Calculated properties

When Ba2IrPtGa2 (No. 11) is calculated with r2SCAN+rVV10, the mean atomic volume is 24.9 Å^3/atom.
We ran r2SCAN+U on Ba2MnFeO6 (Amm2) and found that its theoretical density is 6.13 g cm⁻³ and its signed distance to the hull of all other phases (positive above) is 40 meV/atom.
We ran r²SCAN on ScPt3Ge (No. 99) and found that its magnetic moment per atom is 0.00 μB/atom.
When NpOSe (No. 129) is calculated with r²SCAN, the ΔEf is -2.74 eV/atom.
When δ-NiIn is calculated with r2SCAN+rVV10, the ΔEf is -0.14 eV/atom. Experimentally, NiIn (P6/mmm) has a formation enthalpy of -47.3 kJ/mol, or -0.245 eV per atom (at 298 K).
When ScCuZnP2 (P3m1) is calculated with r2SCAN+rVV10, the computed Eg is 0.00 eV.
We ran r2SCAN+rVV10 on Bi2O2Se (No. 139) and found that its ΔEf is -1.11 eV/atom. In experiments on Bi2O2Se (I4/mmm), the formation enthalpy is -437.7 kJ/mol (298 K, temperature dependence of measured decomposition pressure).
We ran G₀W₀@r2SCAN on Tl2Pb3Cl12 (P-3) and found that its computed G0W0 band gap is 3.69 eV.
When BN: monolayer hexagonal BN with 1 C and 1 O added, and 3 B removed, structure ea5308 is calculated with PBEsol, the energy referenced to the starting point is -1.41 eV.
When RbOH (No. 62) is calculated with PBE0, the computed minimum vertical gap between the valence and conduction bands is 5.75 eV and the theoretical density is 3.20 g cm⁻³. Experiment gives RbOH (P21/m) a density of 3.203 g/cm³ (284 K).
We ran an optimally tuned hybrid with spin-orbit coupling on TlSbO3 (P-31m) and found that its computed Eg is 5.22 eV.
We ran PBE on the (001) surface of LaZrSn (P4/nmm) and found that its E_vac − EF is 2.50 eV.